Simulation summary

Formula & Symmetry & System & Functional & Result & measured \\
\hline
α-carbon tetrafluoride & C2/c, monoclinic & - & rev-vdW-DF2 & volume per atom 14 Å³/atom & volume = 13.32 Å³/atom (diffraction) \\
MgGaAlSiN₄ & I4̄, tetragonal & - & HSE06 & calculated E_g (direct) 4.67 eV; calculated band gap with SOC 4.50 eV & - \\
BaSbTe3 & P21/c & - & r2SCAN & modulus of elasticity in shear 10 GPa; Young's modulus 27 GPa & - \\
Na₁₆In₄SiTe₁₂ & I23, cubic & - & HSE06 & volume per atom 30 Å³/atom & - \\
CrGeS₃ & R3̄, rhombohedral & - & r2SCAN+rVV10 & calculated density 3.79 g/cm³; energy relative to competing phases 30 meV/atom; cohesive energy of the solid 4.07 eV/atom & - \\
Li₄PbBi₃ & I4/mmm, tetragonal & - & PBEsol & formation enthalpy -0.4 eV/atom & - \\
Bi₂FeGaO₆ & R3, rhombohedral & - & r2SCAN+U & modulus of elasticity in shear 40 GPa; Young's modulus 107 GPa & - \\
LaTiS₃ & Pnma, orthorhombic & - & HSE06 & calculated band gap 1.2 eV & - \\
ordered CuGaSe₁.₅S₀.₅ & C2, monoclinic & - & HSE06 & calculated band gap 1.6 eV & CuGaSe1.5S0.5 (alloy, I-42d): band gap = 1.87 eV (experimental value quoted from Samanta) \\
Rb₂Tl₂HgMn₅Te₈ & Pba2, orthorhombic & - & r2SCAN+rVV10 & maximum magnetic moment on an individual atom 4.30 μ_B; magnetic polarization J 0.00 T; energy change from FM to the most stable non-FM ordering -216 meV per magnetic atom & - \\
K₆InP₂ & I4/mcm, tetragonal & - & r2SCAN+rVV10 & magnetic moment per atom 0.0 Bohr magnetons per atom & - \\
In₂Si₃TeO₁₂ & P2, monoclinic & - & HSE06 & volume per atom 10 Å³/atom & - \\
ReGaSi & P4/nmm & (001) surface & r2SCAN & electron work function 3.9 eV & - \\
LaCo₄Sn₃Sb₉ & R3, rhombohedral & temperature: 300 & r2SCAN+rVV10 & lattice thermal conductivity κ_L in the c direction at 300 K from the phonon BTE with the r2SCAN functional 4.13 W/m-K & - \\
BaTlBi & F-43m & - & r2SCAN+rVV10 & formation enthalpy -0.4 eV/atom & - \\
Mg2GaNbO6 & R3 & temperature: 300, mass of: Ga, mass: 27.0 & Boltzmann equation in r2SCAN, with Ga's mass set to 27 & off-diagonal share of the phonon thermal conductivity at 300 K from r2SCAN Boltzmann transport with one atomic species assigned a different mass 12.00 %; 4-phonon to total scattering rate ratio τ_4ph⁻¹/τ_tot⁻¹ for heat-carrying modes with one element's mass rescaled (phonon BTE, r2SCAN, 300 K) 8.0 %; κ-weighted median phonon MFP at 300 K with mass substitution on one element (Boltzmann transport, r2SCAN meta-GGA) 31.3 nm; r2SCAN phonon thermal conductivity in the a direction at 300 K from Boltzmann transport theory with one element's mass artificially altered 5.31 W/m-K; κ_L along b at 300 K (r2SCAN, phonon BTE, modified mass for one element) 5.31 W/m-K; c-axis lattice thermal conductivity at 300 K from the Boltzmann transport equation in r2SCAN with the atomic mass of one element altered 4.94 W/m-K & - \\
germanium selenide & P6₃mc, hexagonal & - & HSEsol & electronic contribution to the dielectric constant 6.18; wavenumber of the lowest optical phonon at the Γ point -9 1/cm; highest optical phonon frequency for q → 0 including the nonanalytic term 292 1/cm & - \\
Zn₂BeSe₂Br₂ & P4̄m2, tetragonal & - & a calculation of effective masses (r2SCAN on HSE06's structure, without spin-orbit coupling) & splitting between the spin-up and spin-down conduction band minima 0.00 eV; vertical energy gap from the conduction band edge to the next band up 0.86 eV; minimum energy spacing between the highest and second-highest valence bands near the band edge 0.00 eV; m_h* along the lightest direction 0.83 m0; hole effective mass in the heaviest direction 5.19 m0; magnitude of the exchange splitting of the valence band edge 0.00 eV & - \\
AgSi₂P₃ & Cmc2₁, orthorhombic & - & HSEsol & volume per atom 19 Å³/atom & - \\
BaAl₂C₄N₈ & P2₁2₁2, orthorhombic & - & a learned potential, on a structure that the potential relaxed and DFT didn't & volume of the MLFF-optimized structure without DFT optimization 12.58 Å³/atom; ΔE_f with both energy and relaxation from an ML potential instead of DFT -0.556 eV/atom; MLP-predicted formation energy with respect to competing phases for a structure relaxed by the MLP only, without DFT 121 meV/atom & - \\
Cu2ZnSiTeS3 & Cm & - & r2SCAN & magnetic moment per atom 0.0 Bohr magnetons per atom & - \\
CaHgTi₂O₆ & P4₂/nmc, tetragonal & - & r2SCAN & formation enthalpy -2.8 eV/atom & - \\
V₃Be₇Si₂ & R3m, rhombohedral & - & phonons alone in r2SCAN, at 300 K & mean free path of conduction electrons at 300 K with the r2SCAN meta-GGA 5.9 nm & - \\
YB & R3̄m, rhombohedral & - & linear response in r2SCAN & electron-phonon coupling strength 0.65 & - \\
BaHgGeTe₄ & Ama2, orthorhombic & - & r2SCAN & modulus of elasticity in shear 11 GPa; Young's modulus 29 GPa & - \\
Li₂Pd₂H₃ & Cmmm, orthorhombic & - & r2SCAN & calculated density 6.22 g/cm³; energy relative to competing phases 12 meV/atom; DOS(E_F) 0.13 per eV per atom & - \\
Be₂PH & Pm, monoclinic & - & an NMR calculation (GIPAW in r2SCAN-L, calibrated on measured shifts) & ³¹P NMR shift -459 ppm & - \\
TmRu₂ & P6₃/mmc, hexagonal & NSP calculation & r2SCAN & volume per atom 17 Å³/atom & - \\
Sc₃GaC & Pm3̄m, cubic & - & r2SCAN & modulus of elasticity in shear 94 GPa; Young's modulus 218 GPa & - \\
YBiAl₂S₆ & Pmn2₁, orthorhombic & - & r2SCAN & magnetic moment per atom 0.0 Bohr magnetons per atom & - \\
ordered MgHg₀.₂₅Cd₀.₇₅ZnAs₂ & I4₁, tetragonal & - & r2SCAN & volume per atom 23 Å³/atom & - \\
PtSn₃Se₄S₄ & P3̄m1, trigonal & (0001) slab & r2SCAN+rVV10 & specific surface energy 0.1 J/m² & - \\